Crystal, Symmetry, Case, Method, Remark, Result, expt.
Mg2Cd5HgTe8, Cm, "neutral tellurium vacancy (site 4 of 6), calculated in a cell of 32 atoms", M06-SX, -, calculated widest gap near the Fermi level 1.429 eV; calculated gap between filled and empty levels 1.429 eV, -
InAl5As5Sb, Cm, "neutral As vacancy (site 2 of 5), 36-atom cell", HSE06 hybrid DFT, doubtful, calculated widest gap near the Fermi level 0.597 eV; net spin moment of the cell 0.500 μB; largest spin moment on one atom 0.035 μB, -
rock-salt SrO, Fm-3m, "Ta substituting for Sr, 1 in 16", HSE06 hybrid DFT, "doubtful: the moment doesn't fit the electron count, so bands are partly filled on this k-mesh", calculated widest gap near the Fermi level 4.189 eV; calculated gap between filled and empty levels 0.000 eV; net spin moment of the cell 2 μB; largest spin moment on one atom 0.907 μB, undoped SrO (Fm-3m): band gap = 6.0 eV
Cu6TaVTe8, P-4m2, -, HSE06 hybrid DFT, -, calculated widest gap near the Fermi level 1.361 eV; calculated gap between filled and empty levels 1.361 eV, -
chalcopyrite magnesium silicon phosphide, I-42d, "antimony atom occupying a magnesium lattice site, 1 out of 16", HSE06 hybrid DFT, -, calculated widest gap near the Fermi level 0.561 eV; largest spin moment on one atom 0.156 μB, "undoped MgSiP2 (chalcopyrite, I-42d): band gap = 2.34 eV (UV-vis-NIR transmittance)"
In4Ga4Se7Te, Pm, -, HSE06+D3(BJ), -, calculated widest gap near the Fermi level 1.242 eV; calculated gap between filled and empty levels 1.242 eV, -
CdZn3S2Te2, P3m1, -, PBE0, -, calculated widest gap near the Fermi level 1.969 eV; calculated gap between filled and empty levels 1.969 eV, -
hexagonal-diamond germanium, P6_3/mmc, "substitutional iron, 1 out of 48", r2SCAN meta-GGA, -, calculated widest gap near the Fermi level 0.497 eV; calculated gap between filled and empty levels 0.497 eV, -
Li2BaSiSSe3, Cm, "Cl substituting for Se (site 1 of 2), 1 in 12", AM05, doubtful, calculated widest gap near the Fermi level 1.343 eV, -
pyroxene-type BiGaO3, -, "cadmium atom occupying a bismuth lattice site, 1 out of 8", DFT-LDA, -, calculated widest gap near the Fermi level 1.998 eV; calculated gap between filled and empty levels 0.000 eV, -
Al2GeSe, I-42d, -, PBE0, -, calculated widest gap near the Fermi level 2.478 eV; calculated gap between filled and empty levels 2.478 eV, -
FeSi2 (iron disilicide), Cmce, -, r2SCAN0, -, calculated widest gap near the Fermi level 2.523 eV; calculated gap between filled and empty levels 2.523 eV, "band gap = 0.85 eV (β, direct, approximate)"
Cd4Zn2S3Te3, P1, "Bi substituting for Cd (site 3 of 4), 1 in 8", HSE06 hybrid DFT, -, calculated widest gap near the Fermi level 0.923 eV; calculated gap between filled and empty levels 0.000 eV, -
Ga4P2AsSb, Pm, "neutral gallium vacancy (next to 3 P and 1 Sb), calculated in a cell of 32 atoms", r2SCAN meta-GGA, -, calculated widest gap near the Fermi level 0.268 eV; calculated gap between filled and empty levels 0.000 eV, -
Mg2Cd4SeTe5, P3m1, -, TPSSh, -, calculated widest gap near the Fermi level 1.428 eV; calculated gap between filled and empty levels 1.428 eV, -
AgBS2, R3c, "K substituting for Ag, 1 in 6", DD-r2SCANH, -, calculated widest gap near the Fermi level 3.233 eV; calculated gap between filled and empty levels 3.233 eV, -
BaSrSi, Pnma, -, HSEsol, -, calculated widest gap near the Fermi level 0.304 eV; calculated gap between filled and empty levels 0.304 eV, -
Sc2Ga3Al3N8, Pm, -, HSE06 hybrid DFT, -, calculated widest gap near the Fermi level 4.106 eV; calculated gap between filled and empty levels 4.106 eV, -
zinc-blende beryllium selenide, F-43m, -, HSE06 hybrid DFT, -, calculated widest gap near the Fermi level 3.489 eV; calculated gap between filled and empty levels 3.489 eV, band gap = 4.2 eV
Hg2Mo2O7, P2/c, "platinum atom occupying a mercury lattice site, 1 out of 8", r2SCANh, -, calculated widest gap near the Fermi level 2.136 eV; calculated gap between filled and empty levels 2.136 eV, -
Mg6MnO8, Fm-3m, "sodium atom occupying a magnesium lattice site, 16.7% Na doping", HSE06 hybrid DFT, -, calculated widest gap near the Fermi level 3.202 eV; calculated gap between filled and empty levels 0.276 eV; net spin moment of the cell 2 μB; largest spin moment on one atom 2.824 μB, -
GeSi5, Amm2, "tin atom occupying a germanium lattice site, 1 out of 12", MS0, -, calculated widest gap near the Fermi level 0.946 eV; calculated gap between filled and empty levels 0.946 eV, -
Ga4Al2PAs5, R3, "neutral Ga-on-P antisite, 48-atom cell", HISS, -, calculated widest gap near the Fermi level 1.027 eV; largest spin moment on one atom 0.220 μB, -
Li4Mg2SiGe, Cmm2, "phosphorus atom occupying a silicon lattice site, 1 out of 4", HSE06 hybrid DFT, -, calculated widest gap near the Fermi level 0.313 eV; calculated gap between filled and empty levels 0.000 eV, -
Y2MnAsO8, I-4m2, "neutral oxygen vacancy (next to 1 As), calculated in a cell of 36 atoms", RS-DDH, -, calculated widest gap near the Fermi level 3.315 eV; calculated gap between filled and empty levels 3.315 eV; net spin moment of the cell 6 μB; largest spin moment on one atom 1.610 μB, -
YF3 (yttrium fluoride), P-3c1, "lanthanum atom occupying an yttrium lattice site, 1 out of 6", MGGAC, -, calculated widest gap near the Fermi level 7.774 eV; calculated gap between filled and empty levels 7.774 eV, -
Ba2CN2BrI, Cm, "neutral Ba vacancy (site 2 of 2), 28-atom cell", HSE06 hybrid DFT, -, calculated widest gap near the Fermi level 4.089 eV; calculated gap between filled and empty levels 0.254 eV; net spin moment of the cell 0.000 μB; largest spin moment on one atom 0.384 μB, -
Zr3GeO8, I-42m, "cobalt atom occupying a germanium lattice site, 1 out of 4", AM05, doubtful, calculated widest gap near the Fermi level 1.627 eV, -
LiSr4B3N6, Im-3m, "barium atom occupying a strontium lattice site, 1 out of 16", HSE06 hybrid DFT, -, calculated widest gap near the Fermi level 3.232 eV; calculated gap between filled and empty levels 3.232 eV, -
Cd3Zn2S2Te3, Cm, "neutral sulfur antisite on the tellurium site (next to 4 Cd), calculated in a cell of 30 atoms", HSE06 hybrid DFT, -, calculated widest gap near the Fermi level 1.042 eV; calculated gap between filled and empty levels 1.042 eV, -
wurtzite magnesium selenide, P6_3mc, "rhodium atom occupying a magnesium lattice site, 1 out of 24", r2SCANh, -, calculated widest gap near the Fermi level 2.258 eV; calculated gap between filled and empty levels 2.258 eV; net spin moment of the cell 3 μB; largest spin moment on one atom 1.942 μB, "undoped MgSe (zincblende, F-43m): band gap = 4.0 eV"
layered LiRhO2, -, "cadmium atom occupying a lithium lattice site, 1 out of 13", HSE06 hybrid DFT, "doubtful: a hybrid seldom loses a moment, so this one has probably kept a false state from its start", calculated widest gap near the Fermi level 2.888 eV; calculated gap between filled and empty levels 0.000 eV; net spin moment of the cell 0.000 μB; largest spin moment on one atom 0.000 μB, -